Formula; Symmetry; Case; Theory; Remark; Result; expt.
trigonal InGaPSb; P3m1; under biaxial strain of +2% in the (0001) plane; DFT-PBE; -; "density of states within about 0.2 eV of the Fermi energy 0.148 states/eV per atom; total energy per atom referenced to zero strain 6.583 meV atom⁻¹; ⟨σ∥⟩ (tension positive) 1.775 GPa; mean Fermi speed 3.075 10⁵ m/s"; -
PdAl2; Fm-3m; -; DFT-PBE; without LO-TO splitting; maximum zone-center phonon frequency (no LO-TO splitting) 269 1/cm; -
orthorhombic GeSiSb2Cl2; Pmm2; at the lattice parameters of GeSiBi2Cl2; optB86b-vdW; -; density of states within about 0.2 eV of the Fermi energy 0.361 states/eV per atom; -
monoclinic InGaPAs; Pm; under biaxial strain of -3% in the (100) plane; HSE06@PBE; -; computed minimum vertical band gap 1.074 eV; -
rhombohedral magnesium silicon nitride (MgSiN2); R3m; -; DFT-PBE; -; static dielectric constant κ 9.6; MgSiN2 (Pna21): static permittivity = 9.5 (powder)
Ba2TiTaO6; P4/mmm; +1.6% uniaxial strain along [001]; revPBE; -; "density of states within about 0.2 eV of the Fermi energy 0.261 states/eV per atom; total energy per atom referenced to zero strain 2.277 meV atom⁻¹; longitudinal stress in uniaxial tension (+) or compression (−) 2.998 GPa"; -
WCrO6; P4mm; -; DFT-PBE; -; heat of formation -1.78 eV atom⁻¹; -
chalcopyrite CuInSe2; I-42d; -1.5% biaxial strain in the (001) plane; PET-OMat-S+D3(BJ) (machine-learned potential); -; volume 24.1 Å³/atom; unstrained CuInSe2 (I-42d): volume = 24.24 Å³/atom (diffraction)
monoclinic Li4NiTeO6; C2; -; PBE+U; -; largest single-site spin moment (m_max) 1.770 Bohr magnetons; -
CoP4; Immm; -; PBE+D3(BJ); -; "length of lattice vector a 3.254 Å; b lattice parameter 4.772 Å; c 9.013 Å; theoretical density 4.339 g/cm^3; average nearest-neighbor distance 2.320 Å"; -
cubic strontium cobaltite (SrCoO3); Pm-3m; at the lattice parameters of SrSnO3; DFT-PBE; -; magnetic moment per atom 0.67 μB per atom; unstrained SrCoO3 (cubic perovskite, Pm-3m): saturation moment per atom = 0.5 μB
tetragonal MgZnO2; P4/mmm; -1.5% [100] uniaxial strain; rigid-ion Morse (force field); -; "total energy per atom referenced to zero strain 1.836 meV atom⁻¹; longitudinal stress in uniaxial tension (+) or compression (−) -4.265 GPa"; -
tetragonal sodium indium tungstate (NaInW2O8); I-4; -; DFT-PBE; doubtful; orientationally averaged effective hole mass (harmonic average) 2.265 m_e; -
Ba2Sr2MoRuO8; Amm2; +2% biaxial strain in the (001) plane; DFT (r2SCAN); -; computed minimum vertical band gap 0.532 eV; -
monoclinic Fe5Co3; C2/m; -; DFT-PBEsol; -; "shortest Fe–neighbor distance in the first coordination shell 2.412 Å; longest Fe–X distance (X = first-shell neighbor) 2.428 Å"; -
TlSbO3; R-3; -; DFT (LDA); doubtful: it relaxed to a cell whose proportions differ from the given one's by over 8%; orientationally averaged effective hole mass (harmonic average) 2.316 m_e; -
hexagonal AlVO2Se2; P-6m2; under an applied pressure of 6 GPa; PBE+D3(BJ); -; change in cell volume -7.628 %; -
tetragonal InGaO2; P4mm; -; rev-vdW-DF2; -; heat of formation -1.15 eV atom⁻¹; -
monoclinic ScAlN2; C2/m; -; DFT (r2SCAN); -; "lowest ω_opt(Γ) (< 0 if imaginary) 180.3 1/cm; average ε∞ 7.165; mean long-wavelength refractive index 2.677"; -
fcc rhodium metal; -; -; PW91; -; "density of states within about 0.2 eV of the Fermi energy 1.396 states/eV per atom; mean Fermi speed 5.793 10⁵ m/s"; -
rhombohedral CoCrO3; R32; -; PET-OMat-S (machine-learned potential); -; lowest ω_opt(Γ) (< 0 if imaginary) 243.8 1/cm; -
orthorhombic MnCoNi6; Pmm2; +1% [010] uniaxial strain; DFT-PBEsol; -; "longest Ni–X distance (X = first-shell neighbor) 2.551 Å; mean strain normal to the load axis -0.290 %"; -
Fe3CoPt3Ni5; Pmm2; +1% biaxial strain in the (001) plane; DFT-PBEsol; -; "density of states within about 0.4 eV of the Fermi energy 0.902 states/eV per atom; spin polarization near EF -49.91 %; largest single-site spin moment (m_max) 2.940 Bohr magnetons; total energy per atom referenced to zero strain 2.335 meV atom⁻¹; ⟨σ∥⟩ (tension positive) 3.003 GPa"; -
Fe3AlH; Pm-3m; -2.4% uniaxial strain along [110], other dimensions held; DFT (LDA); -; magnetic moment per atom 1.12 μB per atom; -